Computed values

| compound | space group | system | measured | theory | remark | result |
|---|---|---|---|---|---|---|
| WH | P63/mmc | - | - | r2SCAN | - | electronic DOS in a window of about ±0.2 eV centered on the Fermi energy 0.318 states/eV per atom; ⟨v_F⟩ 5.033 10⁵ m/s |
| Ga3InAs2Sb2 | Pmm2 | - | - | PBEsol | - | θ_D from elastic constants 253.2 K |
| D019 Fe3Sn | P63/mmc | -0.5% uniaxial strain along [1-100] | - | PET-OMat-S (machine-learned potential) | - | strain energy 0.166 meV/atom; uniaxial stress (tension positive) -0.739 GPa |
| HfLaNaO₄ | #129 | - | - | PBEsol | - | average electron effective mass 1.02 m_e |
| AuCoBa₂N | #123 | under an applied pressure of 3 GPa | - | HSE06 | - | volume per atom 22 A^3/atom |
| GaV₂Ta | #123 | - | - | WC | - | calculated bandgap 0.0 eV |
| FeCaF₆ | #148 | - | - | r2SCAN | - | min. optical phonon freq. at Γ (imag. as negative) -703.5 cm^-1 |
| Pt₅Pr | #191 | - | volume 18.10 Å³/atom (diffraction) | PBEsol | - | volume per atom 18 A^3/atom |
| Mn₂TbSi₂ | #139 | - | a = 3.93, c = 10.468 Å (ThCr2Si2 type, powder, X-ray diffraction) | PBEsol | not the ground state | lattice parameter a 3.843 Å; c 10.18 Å; density ρ 7.181 g/cm^3; average nearest-neighbor distance ⟨d_NN⟩ 2.462 Å; average distance d_avg from Mn to the 4 nearest atoms 2.333 Å |
| AuPd₂RhMg₄ | #166 | +2% strain applied along the [0001] axis | - | HISS+SOC | - | volume per atom 16 A^3/atom |
| ZnS | #156 | (0001) in-plane biaxial strain of +2.4% | unstrained ZnS (phase not stated): density 4.088 g/cm³ (single crystal, 300 K) | r2SCAN | - | lattice parameter a 3.900 Å; c 24.59 Å; density ρ 3.998 g/cm^3; average nearest-neighbor distance ⟨d_NN⟩ 2.342 Å; min. S–1NN distance 2.340 Å; distance from S to its farthest first-shell neighbor 2.368 Å |
| Sn₃Cd₂O₈ | #12 | under an applied pressure of 6 GPa | - | vdW-DF3-opt2 | - | calculated smallest valence-to-conduction band gap at the same k-point 1.303 eV |